## In₂GaPAs₂ in Imm2
DFT (PBE) results
K0: 55 GPa

## NaLaTi₂O₆ (sodium lanthanum titanate) in I4̄2m
DFT (PBEsol) results
minimum optical phonon frequency ω_min at the Γ point (imaginary modes negative): -64.25 cm-1

## Ir₂Cu in I4/mcm, ε_biax = -1% in the (001) plane
DFT (PBE) results
calculated E_gap: 0.0 eV

## In₃AsSb₂ in Imm2, ε_biax = +0.75% in the (001) plane
DFT (PBEsol) results
energy difference ΔE with respect to the unstrained lattice: 0.685 meV per atom
direction-averaged in-plane stress σip (positive for tension): 0.439 GPa

## Sn2GeSi in R3m
DFT (PBEsol) results
remark: doubtful
shear modulus (VRH average): 33.42 GPa
polycrystalline Young's modulus (Hill): 83.81 GPa
elastic stiffness constant C11: 106.3 GPa
elastic stiffness constant C12: 37.84 GPa
elastic stiffness constant C13: 26.64 GPa
elastic stiffness constant C33: 116.2 GPa

## Heusler LuCu₂In in Fm3̄m
DFT (PBEsol) results
ΔEf: -0.3 eV atom⁻¹

## NbWSe₂Te₂ in P3m1, ε_biax = -1% in the (0001) plane
DFT-LDA results
average volume per atom: 22 Å³/atom

## Ba₂SnTi₃O₉ in P4/mmm
MACE-MPA-0+D3(BJ) (machine-learned potential) results
ΔEf: -3.0 eV atom⁻¹

## ScAlO₃ (scandium aluminate) in R3c
hybrid DFT (HSE06) results
calculated E_gap: 6.6 eV

## NbCrN2 in Pmm2, +1.2% uniaxial strain along [001]
DFT (PBEsol) results
calculated E_gap: 0.0 eV

## Sn₂CSiO₈ in C2
HSE06@PBE results
calculated direct gap Eg,dir: 4.273 eV

## CdCl2-type CoCl2 in R-3m
hybrid DFT (HSE06) results
largest atomic spin magnetic moment: 2.689 μ_B
experiment: ordered moment 3 μB (for Co, neutron diffraction)

## BiAl₃O₆ in R3
DFT (PBE) results
me*: 0.63 m₀

## BaSrZr₂O₆ in Cmcm, ε_biax = +0.8% in the (001) plane
DFT (r2SCAN) results
remark: doubtful
reciprocal of the direction-averaged inverse hole effective mass: 2.081 m₀

## BiAlO3 in R3m, +1.5% biaxial strain in the (0001) plane
mBJ results
reciprocal of the direction-averaged inverse hole effective mass: 1.528 m₀

## NaCl-type cerium monocarbide
SevenNet-l3i5 (machine-learned potential) results
average volume per atom: 18 Å³/atom

## Zn₃Bi₂S₂Cl₈ in C2/m
r2SCAN+rVV10 results
me*: 0.76 m₀

## ZrTiMo₄N₆ in P3̄m1
SevenNet-0 (machine-learned potential) results
ΔEf: -0.8 eV atom⁻¹

## TiWGe2Si2 in C2
DFT (PBEsol) results
mass density: 8.331 g cm⁻³
⟨dNN⟩: 2.542 Å
cell length a: 4.750 Å
b-axis length: 8.424 Å
c-axis lattice parameter: 4.919 Å
β (conventional cell): 118.7 °

## Ti3VO8 in C2/m
DFT (PBEsol) results
cell length a: 9.141 Å
b-axis length: 5.822 Å
c-axis lattice parameter: 4.567 Å
mass density: 4.407 g cm⁻³
⟨dNN⟩: 1.919 Å
β (conventional cell): 90.28 °

## Ta₃AlC₂ MAX phase, ε_biax = -1.5% in the (101̄0) plane
optB88-vdW results
density of states within about 0.4 eV of the Fermi energy: 0.201 states/eV per atom

## ReMo3S8 in P-6m2
GFN1-xTB (tight binding) results
remark: doubtful: it relaxed to a cell whose proportions differ from the given one's by over 8%
K0: 54 GPa

## Cd₄SSe₂Te in Pmm2
PET-OMAD-S+D3(BJ) (machine-learned potential) results
remark: without LO-TO splitting
highest Γ-point phonon frequency: 265 cm-1

## Cd2Zn3Se4Te in Imm2, +3% biaxial strain in the (001) plane
DFT-LDA results
remark: doubtful: the gap is so narrow that the bands may be inverted
me*: 0.04 m₀